Computed values

formula  symmetry  case  theory  remark  result  observed
α-quartz GeO2  P3221  -1% biaxial strain in the (10-10) plane  rigid-ion Morse (force field)  -  total energy per atom referenced to zero strain 0.344 meV/atom; mean in-plane stress σ∥ (positive = tensile) -0.339 GPa  -
PtNiGeSi  P21/m  -  r²SCAN  -  cell volume per atom 14.3 Å³ per atom  -
Ti2V3MoN6  P3m1  at 5 GPa  GGA-PBEsol  -  N(E) within ~0.4 eV of EF 0.671 states/eV per atom  -
marcasite-type RuTe2  Pnnm  +2.4% uniaxial strain along [100]  GGA-PBE  -  calculated direct band gap 0.954 eV  -
Rb2PbSnBr6  P4/mmm  -  revPBE+D3(BJ)  -  cell volume per atom 40.6 Å³ per atom  -
Chevrel phase Mo6CaS8  -  -  PET-OMat-S (machine-learned potential)  -  cell volume per atom 18.7 Å³ per atom  -
CuC5N3H4S  P21  -0.5% biaxial strain in the (001) plane  PBE+D3(BJ)  -  calculated direct band gap 1.291 eV  -
ordered Ba0.5Sr0.5F2  P4/nmm  +0.5% biaxial strain in the (001) plane  LDA  -  calculated direct band gap 6.795 eV  -
LiFeC2O6  R32  -1.5% uniaxial strain along [0001]  GGA-PBE  -  maximum atom-resolved spin moment 4.024 μB; total energy per atom referenced to zero strain 1.052 meV/atom; uniaxial stress (tension positive) -1.806 GPa  -
FeSO4  Cmcm  -  GGA-PBEsol  -  maximum atom-resolved spin moment 3.332 μB  ordered moment 4.1 μB (orthorhombic, for Fe, 4.2 K)
K2Si2O5  I41/a  +1% biaxial strain in the (110) plane  PET-OMAD-S (machine-learned potential)  -  total energy per atom referenced to zero strain 0.701 meV/atom; mean in-plane stress σ∥ (positive = tensile) 0.692 GPa  -
ordered Ga0.6Al0.4Sb  R3m  at 1.5 GPa  GGA-PBE  doubtful: the gap is so narrow that the bands may be inverted  electron effective mass m* 0.02 m_0  -
Mg3P2  P-3m1  -0.5% biaxial strain in the (0001) plane  PET-OMat-S (machine-learned potential)  -  total energy per atom referenced to zero strain 0.447 meV/atom; mean in-plane stress σ∥ (positive = tensile) -0.732 GPa  -
RuNiSi2  P4/mmm  at 6 GPa  GGA-PBE  -  N(E) within ~0.2 eV of EF 0.343 states/eV per atom; avg. Fermi velocity vF 4.744 10⁵ m/s  -
L-SbOF  -  -  PBEsol+D3  -  calculated direct band gap 3.249 eV  -
W6Ag  Fmmm  -  EAM (force field)  -  arithmetic mean of the Voigt and Reuss shear moduli 116.2 GPa; VRH-averaged elastic modulus E 302.8 GPa  -
Ga3P2As  P3m1  -  PBEsol+D3(BJ)  -  cell volume per atom 20.9 Å³ per atom  -
zinc-blende GaSb  F-43m  -  r²SCAN  -  lattice parameter a 6.133 angstrom; D_calc 5.513 g/cm3; average nearest-neighbor distance 2.656 angstrom  a = 6.095 Å (sphalerite, 298 K), density 5.619 g/cm³ (sphalerite)
Zr2HfO6  Immm  -  SevenNet-l3i5 (machine-learned potential)  -  cell volume per atom 11.2 Å³ per atom  -
ZrV2N3  C2/m  -  GGA-PBE  -  cell volume per atom 10.1 Å³ per atom  -
ordered Zr0.25Ti0.75O2  C222  -1.5% uniaxial strain along [001]  LDA  doubtful  direction-averaged hole mass mh (harmonic mean) 2.409 m_0  -
ilmenite-type ZnSiO3  R-3  -  GGA-PBEsol  -  cell volume per atom 9.0 Å³ per atom  ZnSiO3 (C2/c): volume 11.05 Å³/atom (diffraction)
2H-YCuO2  -  -  GGA-PBEsol  doubtful  direction-averaged hole mass mh (harmonic mean) 1.727 m_0  -
ordered Mg0.5Zn0.5O  Pmc21  -  GGA-PBEsol  -  static relative permittivity 7.6  -